## Sc2GeTe4 (space group Fd-3m, cubic)
GAM results
electron effective mass: 0.46 m₀

## zirconium titanium sulfide Zr2TiS6 (space group P-31m, trigonal)
DFT (r2SCAN) results
electron effective mass: 0.70 m₀

## Cs2SrSnGeTe4 (space group Cm, monoclinic), on the lattice of Cs2SrSnGeSe4
DFT (r2SCAN) results
electron effective mass: 0.32 m₀

## ordered Mg0.5Zn0.5O (space group Cm, monoclinic)
DFT (r2SCAN) results
electron effective mass: 0.30 m₀

## C7H6N4Se3 (space group P-1, triclinic)
DFT (LDA) results
electron effective mass: 1.62 m₀

## Au3VS3Te (space group R3m)
OFR2 results
remark: doubtful
electron effective mass: 1.93 m₀

## GaN (space group P42/mnm)
hybrid DFT (HSE06) results
electron effective mass: 0.21 m₀
experimental value: GaN (P63mc): electron mass = 0.22 m_e (300 K, experimental literature value)

## Al2Ge2O7 (space group C2/c, monoclinic)
DFT (LDA) results
electron effective mass: 0.39 m₀

## ordered K2PtTe1.5Se0.5 (space group Cm, monoclinic)
DFT (r2SCAN) results
remark: doubtful
electron effective mass: 0.42 m₀

## barium calcium tin oxide BaCaSnO4 (space group Cmc2_1, orthorhombic)
DFT (PBEsol) results
electron effective mass: 0.43 m₀

## fluorobenzoic acid (space group P2_1, monoclinic)
DFT (LDA) results
remark: doubtful
electron effective mass: 3.75 m₀

## potassium magnesium lead iodide K2MgPbI6 (space group Fm-3m, cubic)
hybrid DFT (HSE06) results
electron effective mass: 0.26 m₀

## AsGaO2S (space group P4mm, tetragonal)
DFT (r2SCAN) results
electron effective mass: 0.26 m₀

## Ba2AlSnP (space group P21/m)
DFT (r2SCAN) results
remark: doubtful: the gap is so narrow that the bands may be inverted
electron effective mass: 0.46 m₀

## Li12As2BiP (space group Imm2, orthorhombic), -3.6% uniaxial strain along [010], other dimensions held
AK13 results
electron effective mass: 0.36 m₀

## ordered Mg0.5Cd0.5TlF3 (space group P4/mmm, tetragonal)
DFT (PBEsol) results
electron effective mass: 0.47 m₀